Calculated properties

ZrSn2Se6 (P-3m1); r2SCAN+rVV10; theoretical widest gap near the Fermi level: 0.700 eV; theoretical gap between filled and empty levels: 0.700 eV
chalcopyrite copper aluminum ditelluride; RS-DDH; theoretical widest gap near the Fermi level: 1.938 eV; theoretical gap between filled and empty levels: 1.938 eV [lab value: band gap = 2.06 eV (chalcopyrite, 300 K)]
K2PtC6N6 (P-31m); DFT (LDA); theoretical widest gap near the Fermi level: 5.764 eV; theoretical gap between filled and empty levels: 5.764 eV
strontium orthostannate (Sr2SnO4) (P4_2/ncm), Au substitutional on Sn, on 1 of 4 sublattice sites; r2SCAN0 (remark: doubtful: the run may have ended in a false, metastable or unconverged electronic or spin state); theoretical widest gap near the Fermi level: 1.140 eV; theoretical gap between filled and empty levels: 0.000 eV; net spin moment of the cell: 0.500 μB; largest spin moment on one atom: 0.234 μB [lab value: undoped Sr2SnO4 (Cmce): optical gap = 4.6 eV (roughly, at an unstated temperature, by optical absorption)]
GdMnGe2O7 (Cmme), S substitutional on O (next to 2 Ge), on 1 of 28 sublattice sites; RS-DDH; theoretical widest gap near the Fermi level: 2.899 eV; theoretical gap between filled and empty levels: 2.899 eV; net spin moment of the cell: 44 μB; largest spin moment on one atom: 6.935 μB
Cs2SnCl4Br2 (I4/mmm); r2SCAN+D3(BJ); theoretical widest gap near the Fermi level: 2.640 eV; theoretical gap between filled and empty levels: 2.526 eV
Cu2CdSiS4 (Pmn2_1), Gd substitutional on Cd, on 1 of 4 sublattice sites; DFT-HSE06; theoretical widest gap near the Fermi level: 2.219 eV; theoretical gap between filled and empty levels: 0.000 eV [lab value: undoped Cu2CdSiS4 (orthorhombic, Pmn21): band gap = 2.45 eV]
lithium fluorosulfonate (LiSO3F) (C2/m), Na substitutional on Li, on 1 of 8 sublattice sites; HISS; theoretical widest gap near the Fermi level: 9.219 eV; theoretical gap between filled and empty levels: 9.219 eV
Ba4OBr6 (P6_3mc), Sr substitutional on Ba (10-fold site), on 1 of 16 sublattice sites; DD-r2SCANH; theoretical widest gap near the Fermi level: 7.101 eV; theoretical gap between filled and empty levels: 7.101 eV
h-yttrium indium oxide, La substitutional on Y (site 2 of 2), on 1 of 6 sublattice sites; PBE0; theoretical widest gap near the Fermi level: 4.341 eV; theoretical gap between filled and empty levels: 4.341 eV [lab value: undoped YInO3 (P63cm): band gap = 3.8 eV (powder, diffuse reflectance edge)]
potassium chromium disulfide (KCrS2) (R3m), Mg substitutional on Cr, on 1 of 7 sublattice sites; DFT-HSE06; theoretical widest gap near the Fermi level: 2.301 eV; theoretical gap between filled and empty levels: 0.000 eV; net spin moment of the cell: 17 μB; largest spin moment on one atom: 3.093 μB
beta-yttrium disilicate, W substitutional on Si, on 1 of 6 sublattice sites; HISS; theoretical widest gap near the Fermi level: 3.872 eV; theoretical gap between filled and empty levels: 3.256 eV; net spin moment of the cell: 2 μB; largest spin moment on one atom: 0.956 μB